Calculated properties

We ran PBE on ordered In0.25Sc0.25Al0.5N (space group P3m1) (9 GPa) (remark: without LO-TO splitting) and found that its highest zone-center phonon frequency is 782 cm⁻¹.

We ran RPBE on antifluorite Na2S (space group Fm-3m) (ε_biax = +1.6% in the (001) plane, all other strains zero) (remark: without LO-TO splitting) and found that its highest zone-center phonon frequency is 190 cm⁻¹.

We ran PET-OMat-S (machine-learned potential) on IrCo2Ni (space group R-3m) (remark: not the ground state; without LO-TO splitting) and found that its highest zone-center phonon frequency is 263 cm⁻¹.

When Ir2Co5Ni (space group C2/m) is calculated with MACE-MPA-0 (machine-learned potential) (remark: without LO-TO splitting), the highest zone-center phonon frequency is 236 cm⁻¹.

We ran PET-MAD-S 1.6 (machine-learned potential) on Al4PAs2Sb (space group Pm) (remark: without LO-TO splitting) and found that its highest zone-center phonon frequency is 397 cm⁻¹.

We ran PBE on fluorite CdF2 (space group Fm-3m) (constrained to the CaF2 lattice) (remark: without LO-TO splitting) and found that its highest zone-center phonon frequency is 277 cm⁻¹. In experiments on unstrained CdF2 (Fm-3m), the highest zone-centre phonon is 315 cm⁻¹ (300 K, Raman scattering).

We ran r2SCAN on a nanosheet of SnHfSSe3 (remark: without LO-TO splitting) and found that its highest zone-center phonon frequency is 305 cm⁻¹.

We ran RPBE on cubic VC (biaxially strained by +1.6% in the (001) plane) (remark: without LO-TO splitting) and found that its highest zone-center phonon frequency is 541 cm⁻¹.

When Pb2FeO3 (space group Immm) is calculated with MACE-MPA-0 (machine-learned potential) (remark: without LO-TO splitting), the highest zone-center phonon frequency is 436 cm⁻¹.

We ran PET-OMAD-S (machine-learned potential) on TiMo (space group Cmmm) ([100]–[010] shear strain: +1.12%) (remark: without LO-TO splitting) and found that its highest zone-center phonon frequency is 236 cm⁻¹.

We ran PBE on ordered Al0.5In0.5As0.5Sb0.5 (space group Pmm2) (constrained to the AlInPSb lattice) (remark: without LO-TO splitting) and found that its highest zone-center phonon frequency is 335 cm⁻¹.

When rock-salt InAs (space group Fm-3m) is calculated with r2SCAN (remark: without LO-TO splitting), the highest zone-center phonon frequency is 113 cm⁻¹. In experiments on InAs (F-43m), the highest zone-centre phonon is 217 cm⁻¹ (at room temperature, by Raman scattering).

We ran PBEsol on ordered PbSe0.5Te0.5 (space group P-4m2) (remark: without LO-TO splitting) and found that its highest zone-center phonon frequency is 121 cm⁻¹.

When VCrB7C (space group Pm) is calculated with MACE-MPA-0 (machine-learned potential) (remark: without LO-TO splitting), the highest zone-center phonon frequency is 837 cm⁻¹.

When CuAu-ordered Ga0.5Al0.5N (-2% [001] uniaxial strain) is calculated with PBEsol (remark: without LO-TO splitting), the highest zone-center phonon frequency is 686 cm⁻¹.

We ran PBE on AlB2-type ScB2 (space group P6/mmm) (-1% [1-100] uniaxial strain) (remark: without LO-TO splitting) and found that its highest zone-center phonon frequency is 800 cm⁻¹.

We ran PBEsol on NbAs (space group I41md) (biaxially strained by +1% in the (001) plane) (remark: without LO-TO splitting) and found that its highest zone-center phonon frequency is 262 cm⁻¹. Experiment gives unstrained NbAs (body-centred tetragonal, non-centrosymmetric (C4v), I41md) a highest zone-centre phonon of 275 cm⁻¹ (single crystal, 300 K, Raman spectroscopy).

We ran PBE on a sheet of HfSe2 (-0.8% biaxial strain in its plane) (remark: without LO-TO splitting) and found that its highest zone-center phonon frequency is 225 cm⁻¹.

We ran PET-OMAD-S (machine-learned potential) on Cd2SeTe (space group P3m1) (at 2 GPa) (remark: without LO-TO splitting) and found that its highest zone-center phonon frequency is 187 cm⁻¹.

When In2AlAs3 (space group I-4m2) (-2% [110] uniaxial strain) is calculated with PBEsol (remark: without LO-TO splitting), the highest zone-center phonon frequency is 346 cm⁻¹.

We ran PBE on L10 CoPt (remark: without LO-TO splitting) and found that its highest zone-center phonon frequency is 207 cm⁻¹.

We ran PBE+D3 on a sheet of As2Te3 (+1.6% biaxial strain in its plane) (remark: without LO-TO splitting) and found that its highest zone-center phonon frequency is 202 cm⁻¹.

We ran PBEsol on a nanosheet of GeSe (biaxially strained in plane by +0.75%) (remark: without LO-TO splitting) and found that its highest zone-center phonon frequency is 238 cm⁻¹.

When VWO5 (space group Amm2) is calculated with SevenNet-0 (machine-learned potential) (remark: without LO-TO splitting), the highest zone-center phonon frequency is 742 cm⁻¹.